Simulation summary

When Mg1 O4 Si1 Zn1 in Imma (+2.4% uniaxial strain along [010]) is calculated with MACE-MPA-0 (machine-learned potential), the volume per atom is 10.1 A^3/atom.
We ran PBE+D3(BJ) on ε-InSe in P-6m2 (-0.8% biaxial strain in the (0001) plane) (remark: without LO-TO splitting) and found that its highest Γ-point phonon frequency is 226 cm⁻¹. When unstrained InSe (P-6m2) is measured, the highest zone-centre phonon is 226 cm⁻¹ (Raman scattering).
We ran DFT (PBE) on LuScSi2O7 in C2 (+2.4% biaxial strain in the (100) plane) and found that its calculated minimum direct band gap is 4.637 eV.
When L12 PtFe3 is calculated with DFT (PBEsol), the Debye temperature (elastic) is 320.5 K.
We ran r2SCAN+D3(BJ) on Al1 B7 P8 in Pmm2 and found that its volume per atom is 17.1 A^3/atom.
We ran DFT (PBE) on Cd2 Mg1 O4 Sn1 in P4mm (at 7.5 GPa) and found that its ΔV/V_0 is -12.82 %.
When ordered Sn0.2Si0.8C in P3m1 is calculated with HSE06@PBE, the calculated bandgap energy is 1.69 eV.
When Ca2 Mn1 O6 Os1 in I4/m is calculated with PBE+U, the highest spin moment of any atom is 4.460 μ_B.